formula; symmetry; system; method; remark; result; measured
Cu2Fe2Te3S; C2; -; DFT-PBEsol; not the ground state; "theoretical density 6.420 g/cm3; mean NN distance 2.303 angstrom; unit-cell parameter a 11.26 angstrom; lattice constant b 6.064 angstrom; c 5.335 angstrom; ∠(a, c) of the conventional cell 111.9 degrees"; -
LaYCu₂O₄; P-3m1; -; SevenNet-0 (machine-learned potential); -; incompressibility 106 GPa; -
Sr2RuGa; R3m; -0.75% biaxial strain in the (0001) plane; DFT-r2SCAN; without LO-TO splitting; highest optical phonon frequency at Γ 256 cm⁻¹; -
Zr₂InMg; P4/mmm; in the unit cell of Zr₂InAl; DFT-r2SCAN; -; "mean NN distance 3.059 angstrom; mean Mg-site bond distance (CN = 12) 3.090 angstrom"; -
HfVSe₄; P2/m; -; DFT (LDA); -; "density of states N(E) averaged over approximately EF ± 0.2 eV 0.615 states/eV per atom; electron spin polarization in an energy window around EF 28.12 %; highest spin moment of any atom 0.586 μ_B"; -
Ta₂HfC₃; Immm; -; DFT-r2SCAN; -; "density of states N(E) averaged over approximately EF ± 0.2 eV 0.262 states/eV per atom; direction-averaged Drude plasma frequency 6.823 eV; product of resistivity and electron mean free path, averaged over directions 9.512 10⁻¹⁶ Ω m²"; -
SrRhGa3; I4mm; -; DFT-PBEsol; -; "ρλ perpendicular to the c-axis 9.620 10⁻¹⁶ Ω m²; ρλ product along [001] 16.85 10⁻¹⁶ Ω m²; isotropic Poisson ratio (VRH) 0.325; polycrystalline longitudinal elastic wave velocity vl 4.110 km s⁻¹; shear sound speed (polycrystalline) 2.094 km s⁻¹; elastic-constant Debye temperature TD 258.3 K"; -
NaIn₃P₂Te₂; P-4m2; biaxially strained by -2% in the (001) plane; HISS; -; calculated band gap 1.47 eV; -
Nb₂TiMo₄; R3m; -; DFT-HSE06; -; density of states N(E) averaged over approximately EF ± 0.2 eV 0.690 states/eV per atom; -
NbTi₂SiC₄; P3m1; -; MACE-MPA-0 (machine-learned potential); without LO-TO splitting; highest optical phonon frequency at Γ 562 cm⁻¹; -
SiGe; P3m1; at 1.5 GPa; B3LYP; -; calculated band gap 1.67 eV; Si0.5Ge0.5 (alloy, amorphous): optical gap 1.43 eV (film, hydrogenated a-Si,Ge:H, about 50 at.% Ge, magnetron sputtered, Tauc plot)
CdSc2O4; P-42m; on the lattice of CdGa2O4; B3LYP; -; calculated minimum vertical band gap 4.896 eV; -
Cs₄Na₃LiSe₄; I-42m; -; DFT-PBEsol; -; formation energy from the elements -1.13 eV/atom; -
Cu2AlBSe4; I-4; -3% uniaxial strain along [001]; evGW0@PBEsol; -; calculated minimum vertical band gap 2.276 eV; -
GeClBr; C2/m; -; vdW-DF2; without LO-TO splitting; highest optical phonon frequency at Γ 225 cm⁻¹; -
ZnGa₄P₄S; R3m; biaxially strained by +1% in the (11-20) plane; vdW-DF2; -; "E_strain 1.742 meV/atom; average in-plane stress (tensile positive) 1.346 GPa"; -
InS; R-3m; sheared by +3% between the [11-20] and [0001] axes; r2SCAN+D3(BJ); -; calculated minimum vertical band gap 1.171 eV; unstrained InS (Pnnm): smallest direct gap 2.45 eV (single crystal, 290 K, electroreflectance)
AuAsO4; C2/c; on the lattice of AuPO4; MS2; -; calculated band gap 2.48 eV; -
TiAl3-type Pd3In; I4/mmm; +1% biaxial strain in the (110) plane; PET-OMAD-S (machine-learned potential); without LO-TO splitting; highest optical phonon frequency at Γ 197 cm⁻¹; -
Mg₂CdSe₂Te; Cmc2₁; -; DFT-r2SCAN; -; "lowest zone-center optical phonon frequency (negative if imaginary) 41.26 cm⁻¹; relative permittivity εr (electronic contribution, averaged over directions) 5.157; isotropically averaged refractive index n(λ → ∞) 2.271"; -
B₂AsSb; R3m; -3% axial strain in the [1-100] direction; HSE12s; -; calculated minimum vertical band gap 2.107 eV; -
TaFePtPd; I-4m2; biaxially strained by +2% in the (001) plane, cell otherwise fixed; DFT-r2SCAN; -; net spin moment 0.54 Bohr magnetons per atom; -
Mg₂CdZnSeS₃; Pm; -; AM05; -; CBM effective mass 0.19 mₑ; -
B2 AuMg; Pm-3m; biaxially strained by +1.5% in the (001) plane; MACE-MPA-0 (machine-learned potential); -; lowest zone-center optical phonon frequency (negative if imaginary) 177.2 cm⁻¹; -